## Sr3ZrFe2O9 (#123)
PBEsol results
volume: 12.1 Å³/atom

## PbIn2O4 (#227)
PBEsol results
formation energy: -1.49 eV/atom

## La2TaNbN4O2 (#6), on the lattice of Y2TaNbN4O2
r2SCAN results
remark: doubtful
mean electron effective mass: 0.88 m_e

## TiZrO4 (#12), +3% uniaxial strain along [001]
HSE06 results
calculated band gap: 4.70 eV
experiment: unstrained TiZrO4 (alloy, Pbcn): band gap = 3.65 eV (diffuse reflectance at room temperature)

## InGa7Te2Se6 (#156), +1.6% biaxial strain in the (0001) plane
PET-OMat-S+D3(BJ) (machine-learned potential) results
energy relative to the unstrained cell: 3.757 meV/atom
mean in-plane stress, positive in tension: 1.389 GPa

## W2MoSe6 (#187), -0.75% biaxial strain in the (0001) plane
LDA results
calculated smallest direct gap: 1.455 eV

## SrLaVO4 (#63)
PBEsol results
formation energy: -2.97 eV/atom

## Mg4S2SeTe (#123)
WC results
mean electron effective mass: 0.29 m_e

## InAl2C (#194)
PBEsol+D3(BJ) results
density of states within about 0.2 eV of the Fermi level: 0.134 states/eV per atom

## In4AlN4Sb (R3m), +2% biaxial strain in the (0001) plane
PET-MAD-S 1.6 (machine-learned potential) results
energy relative to the unstrained cell: 9.199 meV/atom
mean in-plane stress, positive in tension: 4.089 GPa

## Ni7GaAs2 (I4/mmm)
MACE-MPA-0 (machine-learned potential) results
remark: without LO-TO splitting
highest zone-center phonon frequency: 271 cm-1

## Fe4PtNi3 (#12)
PBEsol results
formation energy: -0.09 eV/atom

## Mn4C2PSe (#187)
MACE-MPA-0 (machine-learned potential) results
volume: 11.0 Å³/atom

## Ge2AlTaO6 (R-3), R-3 order with 100% unlike pairs
r²SCAN+rVV10 results
remark: doubtful: it includes the strain energy of another functional's geometry
energy relative to the R3 order: 0.100 meV/atom

## Sc2TiVO6 (#146)
MACE-MPA-0 (machine-learned potential) results
remark: not the ground state
lowest optical phonon at the zone centre (negative if imaginary): 179.5 cm⁻¹

## MnP-type PdGe, -3.6% biaxial strain in the (001) plane
SevenNet-0 (machine-learned potential) results
volume: 16.3 Å³/atom
experiment: unstrained PdGe (Pnma): volume = 15.75 Å³/atom (diffraction)